Computed values

Sc₂CuO₄ (#15) / r2SCAN / V/N: 12.2 A^3/atom
CaSiF₆ (calcium hexafluorosilicate) (#148) / r2SCAN / net spin moment: 0.00 Bohr magnetons per atom
SnNi₉ (#123), double counting: fixed, bands: r2scan, kelvin: 600 / r2SCAN+DMFT at 600 K with a fixed double counting, paramagnetic / band gap of the paramagnetic state from DMFT: 0.0 eV / largest PM-state long-lived site magnetic moment along one axis calculated with DMFT: 0.29 Bohr magnetons / maximum DMFT instantaneous local moment √⟨m_z²⟩: 1.03 Bohr magnetons
CuFe₁₆Ti₄Hf₃ (#215), double counting: fixed, bands: r2scan, kelvin: 600 / r2SCAN+DMFT at 600 K with a fixed double counting / DMFT magnetic-ion character of the band-edge states (lesser of the two edge values, 0 if there is no gap or a broad band defines it): 0.00 %
Ca2Si (P4/nmm) / r2SCAN / net spin moment: 0.00 Bohr magnetons per atom
NbNa₄O₅ (#15) / r2SCAN / V/N: 12.7 A^3/atom
InAgF₄ (#166) / r2SCAN / V/N: 13.6 A^3/atom
Y3Fe2Si4 (Amm2) / r2SCAN / enthalpy of formation: -0.65 eV/atom
Li₂₄Zr₆O₂₉ (#8) / r2SCAN+rVV10 / density: 3.54 g/cm^3 / formation energy ΔEcp relative to the most competing phases: 36 meV per atom / cohesive energy: 5.09 eV/atom
BiLiSe₂ (#227) / HSE06 / theoretical smallest direct band-gap energy Eg,dir: 2.25 eV
B2O3 (C2) / HSE06 / theoretical band gap: 7.62 eV; vs measured: B2O3 (phase not stated): band gap = 9.0 eV
Pd₉Te (#65) / r2SCAN / elastic shear modulus: 37 GPa / modulus of elasticity: 103 GPa
CaF₂ (calcium fluoride) (#136) / r2SCAN+U / V/N: 15.8 A^3/atom; vs measured: CaF2 (Fm-3m): volume = 13.58 Å³/atom (diffraction)
BaZn4O5 (Pmn21) / PET-MAD, harmonic, on a structure that the potential relaxed and DFT didn't / wavenumber of the lowest-lying q = 0 optical phonon computed with an ML potential (negative for an unstable mode): 48 cm-1 / maximum phonon frequency at Γ from a machine-learned interatomic potential (no NAC): 649 cm-1 / lowest cell-doubling zone-boundary phonon frequency (MLIP, imaginary modes shown as negative): 27 cm-1 / imaginary soft-mode frequency from an ML potential (most negative value, 0 if none): 0 cm-1 / highest phonon frequency from a machine-learned interatomic potential: 649 cm-1 / first moment of the normalised phonon DOS from a machine-learned potential: 289 cm-1
GaInPb₂Te₅ (#139) / r2SCAN+rVV10 / V/N: 36.5 A^3/atom
Sn₃CrP₄ (#2) / r2SCAN+rVV10 (remark: the magnetic order is undecided) / maximum local magnetic moment: 2.38 Bohr magnetons / magnetization: 0.00 T / absolute DOS spin polarization at EF: 0.00 % / min(E_non-FM) − EFM: -46 meV per magnetic atom